DFT results

Formula; Symmetry; Case; Functional; Remark; Result; experimental value
rutile SnO2; P42/mnm; at 4 GPa; DFT (PBE); without LO-TO splitting; highest optical phonon frequency at Γ 726 cm⁻¹; SnO2 (rutile (cassiterite), P42/mnm) at ambient pressure: highest zone-centre phonon 773 cm⁻¹ (Raman)
zincblende GaP; F4̄3m; -; PBE+D3(BJ); -; "ν_VRH 0.256; Vickers hardness H_V from an empirical formula 7.591 GPa; polycrystalline longitudinal elastic wave velocity v_l 6.150 km s⁻¹; speed of sound (shear waves, polycrystal) 3.524 km s⁻¹; Debye temperature derived from elastic moduli 424.8 K"; Poisson's ratio 0.305 (298 K), Knoop hardness 9.45 GPa (25 g load, varies by ±1550 MPa with indenter orientation), longitudinal speed of sound 6.32 km/s (298 K), transverse speed of sound 3.75 km/s, Debye temperature 460 K (zincblende, 0 K)
CuGaW2O8; P2; -; PET-OMat-S+D3(BJ) (machine-learned potential); -; incompressibility 159 GPa; -
germanane (GeH); P3̄m1; -; rev-vdW-DF2; -; "polycrystalline shear modulus in the Voigt-Reuss-Hill approximation 16.62 GPa; E_VRH 39.53 GPa; elastic stiffness constant C11 95.34 GPa; elastic stiffness constant C12 23.21 GPa; elastic stiffness constant C13 5.64 GPa"; -
PdTeSe; P3m1; -2% (112̄0) biaxial strain; PBE+D3(BJ); -; strain perpendicular to the (112̄0) plane 1.963 %; -
LiInTi₂O₆; R3; -; PBE+U; -; theoretical E_g (direct) 3.714 eV; -
Mn₃CuAs₂; P4mm; [110] axis strained uniaxially by +2.4%; DFT-LDA; -; "DOS within ~0.2 eV of E_F 0.674 states/eV per atom; degree of spin polarisation around E_F -32.09 %; maximum local spin moment 3.432 Bohr magnetons"; -
AlB₅N₆; P6̄2m; +3% (0001) biaxial strain; PBE+D3(BJ); -; "strain energy 47.80 meV per atom; avg. in-plane stress (+ = tension) 26.06 GPa"; -
LiBS₂; R3m; -; vdW-DF; -; average volume per atom 16.1 Å^3/atom; -
Co₆Pd; P3̄m1; +0.75% (0001) biaxial strain; PET-OMat-S (machine-learned potential); -; "strain energy 1.491 meV per atom; avg. in-plane stress (+ = tension) 2.698 GPa"; -
CuZn3O4; Cm; -; MACE-MPA-0 (machine-learned potential); -; incompressibility 123 GPa; -
In₂Ga₂AsSb₃; Imm2; pressure: 0.5 GPa; PBEsol+D3(BJ); -; DOS within ~0.2 eV of E_F 0.484 states/eV per atom; -
CoPt3Ge4; Pm; +1.5% biaxial strain in the (001) plane; DFT (PBE); -; "lattice parameter a 5.693 Å; unit cell dimension b 3.737 Å; c-axis lattice parameter 6.065 Å; ρ_calc 12.03 g/cm^3; avg. NN distance r_NN 2.461 Å; shortest Ge–X distance (X in the first shell) 2.423 Å"; -
Nb₂WCN₂; P3m1; -; DFT (PBEsol); -; DOS within ~0.2 eV of E_F 0.193 states/eV per atom; -
WTiO₄; P4̄2₁m; -; DFT (PBEsol); -; theoretical bandgap 0.00 eV; -
Cu₂CaSnSe₄; I4̄2m; -; DFT (PBEsol); -; "ρ_calc 4.938 g/cm^3; avg. NN distance r_NN 2.495 Å; lattice parameter a 6.090 Å; c-axis lattice parameter 10.91 Å; mean distance between the calcium site and the 4 closest atoms 2.825 Å"; -